DFT results

1. Hf2TiNbN4 (No. 31), +2% biaxial strain parallel to (001), zero out-of-plane strain: PBE ⟨d_NN⟩ 2.217 Å, shortest Ti nearest-neighbour distance 2.203 Å, longest center-to-vertex distance in the Ti coordination polyhedron 2.287 Å
2. CuAuSn8 (No. 21): r2SCAN formation enthalpy 0.08 eV atom⁻¹
3. Ge7C (C2/m): PET-OMAD-S (machine-learned potential) incompressibility 78 GPa
4. cristobalite-type BAsO4 (I-4), +3% biaxial strain in the (001) plane: PBEsol volume 12.0 A^3/atom [measured: unstrained BAsO4 (I-4): volume = 11.26 Å³/atom (diffraction)]
5. CdI2-type tin(IV) selenide: PBE+D3(BJ) calculated E_gap 0.33 eV [measured: band gap = 1.0 eV (n-type)]
6. α-gallium(III) nitride: PW91 volume 12.1 A^3/atom [measured: volume = 11.52 Å³/atom (diffraction)]
7. Ca6SnBiN2 (Fm-3m): PET-OMat-S (machine-learned potential) formation enthalpy -0.94 eV atom⁻¹
8. PtPb3Se3Te (P4/mmm): PET-MAD-S 1.6 (machine-learned potential) c44 15.81 GPa, Poisson's ratio (Voigt–Reuss–Hill average) 0.287, longitudinal sound speed in the polycrystalline material 3.128 km s⁻¹, aggregate shear-wave velocity V_S 1.708 km s⁻¹, Debye temperature from elastic constants 187.9 K
9. VPt2Te6 (No. 12): LDA volume 24.6 A^3/atom
10. GaB3PSb2As (No. 6): PET-OMat-S (machine-learned potential) incompressibility 92 GPa
11. cubic gallium(III) arsenide, (001)-plane biaxial strain: -3%: GFN1-xTB (tight binding) (remark: without LO-TO splitting) ω_max(Γ) 226 cm^-1 [measured: unstrained GaAs (F-43m): highest zone-centre phonon = 268.2 cm⁻¹ (far-infrared ellipsometry)]
12. TaFe6Si6 (No. 191): PBEsol (remark: not the ground state) magnetic moment 0.55 μB per atom
13. CdCo7O8 (No. 8): r2SCAN magnetic moment 0.19 μB per atom
14. W3ReSe8 (P-6m2), -0.8% uniaxial strain along [11-20]: PBE+D3(BJ) magnetic moment 0.02 μB per atom
15. SiCl3 (No. 12): LDA calculated minimum vertical band gap 4.771 eV
16. ScTaN2 (No. 194), shear strain of +2.25% between the [11-20] and [0001] directions: WC density of states within about 0.2 eV of the Fermi energy 0.017 states/eV per atom